Within DFT-LDA, the (11-20) surface of PtNiAl3 (space group P3m1) (6.2 Å film) is found to have a work function φ of 4.84 eV.
Within GGA-PBEsol, the (100) surface plane of Ga3P2As (space group I-4m2) (3.9 Å film) is found to have an EA of 3.62 eV.
The (100) surface of SrCuZnGe2 (space group I-4m2) (8.5 Å film) was studied in PET-OMat-S (machine-learned potential), where its surface energy σ equals 0.80 J m⁻².
Within PBE+D3(BJ), a substitutional bromine impurity at the selenium site (Br_{Se}) (site 2 of 3) in W2Mo2S5Se3 (space group P3m1) (1 in 9) is found to have a calculated width of the largest electronic gap close to E_F of 0.243 eV and a calculated energy separation between the highest filled and lowest empty states of 0.000 eV.
A freestanding sheet of H4MgCdO4 (space group C2/m) (2 layers) was studied in r2SCAN+D3(BJ), where its hole effective mass m_h* harmonically averaged over directions equals 1.121 m_0.
A neutral nitrogen interstitial (N_{i}) in scandium gallium aluminum nitride (ScGaAl2N4) (space group Pm) (32-atom cell) was studied in GGA-PBEsol, where its cell spin magnetic moment equals 1 μ_B and its largest local magnetic moment (spin contribution) equals 0.189 μ_B.
Within GGA-PBEsol, Si3Ge3N8 (space group Cc) is found to have a lattice parameter along the a axis of 7.967 Å, a unit cell dimension b of 13.87 Å, a c of 5.792 Å and a β (conventional cell) of 90.60 degrees.
Within HSE, a neutral scandium-on-indium antisite (Sc_{In}) in ordered Sc0.6In0.4N (space group R-3m) (30-atom cell) is found to have a calculated width of the largest electronic gap close to E_F of 2.282 eV and a calculated energy separation between the highest filled and lowest empty states of 2.282 eV.
A freestanding sheet of CrPI (space group R3m) (2 layers) was studied in rev-vdW-DF2 (remark: doubtful), where its work function φ equals 4.60 eV.
hafnium titanium carbide (Hf4Ti4C5) (space group C2/m) was studied in WC (remark: doubtful: it includes the strain energy of another functional's geometry), where its mixing enthalpy with respect to R-3m Hf8C5 and R-3m Ti8C5 equals 34.70 meV/atom.
Within GGA-PBE, the (11-20) surface plane of Al2CO (space group P-6m2) (5.2 Å film) (remark: doubtful: it includes the strain energy of another functional's geometry) is found to have a surface energy σ of 1.29 J m⁻².
TiGeO4 (space group P63mc) was studied in WC, where its V/N equals 23.0 Å3/atom.
A freestanding sheet of Bi2Sb2SeTe5 (space group C2/m) (2 layers) was studied in PBE+D3(BJ), where its EA equals 4.50 eV.
Within PW91, the (11-20) surface of YSeH (space group P-6m2) (9.5 Å film) is found to have a VBM depth below vacuum of 4.92 eV.
Ba2TiRuO6 (space group Fm-3m) was studied in HSE06+D3(BJ), where its largest local magnetic moment (spin contribution) equals 1.153 μ_B.
Within GGA-PBEsol, the (001) surface plane of B11 TiCu (17.8 Å film) (remark: doubtful: it includes the strain energy of another functional's geometry) is found to have a surface energy σ of 2.73 J m⁻².
Within B3LYP, a neutral gallium vacancy (V_{Ga}) in copper indium gallium oxide (Cu2InGaO4) (space group P-3m1) (32-atom cell) is found to have a calculated width of the largest electronic gap close to E_F of 0.556 eV, a calculated energy separation between the highest filled and lowest empty states of 0.000 eV, a cell spin magnetic moment of 3 μ_B and a largest local magnetic moment (spin contribution) of 0.248 μ_B.
HgZnSeTe (space group P3m1) was studied in GGA-PBEsol, where its V/N equals 28.3 Å3/atom.
YScTaNbO8 (space group P2) was studied in GGA-PBE (remark: doubtful), where its hole effective mass m_h* harmonically averaged over directions equals 3.027 m_0.
Within r²SCAN, the (100) surface plane of gallium antimonide (GaSb) (space group I-4m2) (11.1 Å film) (remark: doubtful: it includes the strain energy of another functional's geometry) is found to have a surface energy σ of 0.34 J m⁻².
Sc2PBr3 (space group P4/mmm) was studied in PBE+rVV10L (remark: doubtful: it includes the strain energy of another functional's geometry), where its ΔE_f equals -1.41 eV atom⁻¹.
Within rev-vdW-DF2, SnBiSbSe4 (space group R3m) is found to have a calculated energy separation between the highest filled and lowest empty states of 0.109 eV.
Within GGA-PBEsol, the (110) surface plane of cadmium telluride (CdTe) (4.5 Å film) is found to have a VBM depth below vacuum of 5.32 eV. As measured, the (110) surface of CdTe (F-43m) has an ionisation energy of 5.8 eV ((110) face).
scandium indium gallium nitride (Sc3InGa2N6) (space group Cm) was studied in GGA-PBEsol, where its G_H equals 112.1 GPa, its Young's modulus (Voigt–Reuss–Hill average) equals 284.7 GPa, its max. Γ phonon freq. (computed cell) equals 656.5 cm-1, its Voigt-Reuss-Hill Poisson ratio ν_VRH equals 0.270, its longitudinal wave speed c_L in a polycrystal equals 7.669 km/s and its polycrystalline shear wave velocity equals 4.305 km/s.